Simulation summary

r²SCAN predicts that Si3GeSn2 in Imm2 (-1% biaxial strain in the (001) plane) has a computed band-gap energy of 0.0 eV.
PW91 predicts that a freestanding sheet of ZrVSe2Te2 has a computed band-gap energy of 0.0 eV.
PBE gives Li3In2 in P-3m1, no. 164 (on the lattice of Au3In2) a computed band-gap energy of 0.0 eV.
PBE0@PBE predicts that a freestanding sheet of InGaS2 has a computed band-gap energy of 3.4 eV.
PBE gives Cr3Si in Pm-3n a computed band-gap energy of 0.0 eV. In experiments on it, the band gap is 0 eV (A15, metallic, no gap).
LAK predicts that Mo2SSe2Te in P2_1/m, no. 11 has a computed band-gap energy of 1.0 eV.
GW (G0W0 from PBE) gives cubic perovskite KMgF3 (+1.2% biaxial strain in the (001) plane) a computed band-gap energy of 11.0 eV.
TPSS predicts that rutile TiO2 in P4_2/mnm, no. 136 (-0.75% biaxial strain in the (001) plane) has a computed band-gap energy of 2.1 eV. In experiments on unstrained TiO2 (rutile, P42/mnm), the band gap is 3.0 eV.
HSEsol gives Se in Pm-3m, no. 221 a computed band-gap energy of 0.0 eV. When Se (P3121) is measured, the band gap is 1.86 eV.
rev-vdW-DF2 predicts that W2Sn2SeTe7 in P3m1, no. 156 has a computed band-gap energy of 0.0 eV.
PBE predicts that a freestanding sheet of RhO2 (on the lattice of PtO2) has a computed band-gap energy of 0.0 eV.
GLLB-SC gives chalcopyrite MgSiAs2 a computed band-gap energy of 2.2 eV. In experiments on it, the band gap is 1.83 eV.
PBE0 predicts that WSiGe in P3_212, no. 153 (+1.5% uniaxial strain along [0001], other dimensions held) has a computed band-gap energy of 1.0 eV.
WC gives Pt4B3 in C2/c, no. 15 (on the lattice of Ni4B3) a computed band-gap energy of 0.0 eV.
GW (G0W0 from PBE) gives Cu2ScAlO4 in P-3m1, no. 164 a computed band-gap energy of 3.0 eV.
HSE06@PBE gives cubic BaCl2 in Fm-3m, no. 225 (-1.5% uniaxial strain along [001]) a computed band-gap energy of 6.7 eV.
PBE+D3 predicts that KLaO2 in R-3m, no. 166 has a computed band-gap energy of 3.8 eV.
WC gives TiSi in Cmmm, no. 65 (-1.2% biaxial strain in the (100) plane) a computed band-gap energy of 0.0 eV. When unstrained TiSi (Pnma) is measured, the band gap is 0 eV (metallic, no gap).
PBEsol gives VFeP2S6 in C2, no. 5 (at 4 GPa) a computed band-gap energy of 0.2 eV.
HSE06@PBE gives Sn3SiC4 in P-43m, no. 215 (+1.6% biaxial strain in the (001) plane, other dimensions held) a computed band-gap energy of 2.2 eV.
PBE predicts that ZrTiO4 in I-4m2, no. 119 has a computed band-gap energy of 2.2 eV. As measured, ZrTiO4 (alloy, Pbcn) has a band gap of 3.65 eV (diffuse reflectance at room temperature).
PBEsol gives hexagonal WSi2 in P6_222, no. 180 (+2.25% biaxial strain in the (10-10) plane) a computed band-gap energy of 0.0 eV. Experiment gives WSi2 (hexagonal, P6222) a band gap of 0.4 eV (film, thermal gap from intrinsic region above 800 K, metastable phase, sheet resistivity vs temperature).
PBEsol0 predicts that lead-tin yellow type I (Pb2SnO4) in P4_2/mbc, no. 135 (+2.4% biaxial strain in the (100) plane) has a computed band-gap energy of 3.7 eV.
HSE06 gives a freestanding sheet of HfSeTe (+3% biaxial strain in its plane) a computed band-gap energy of 0.7 eV.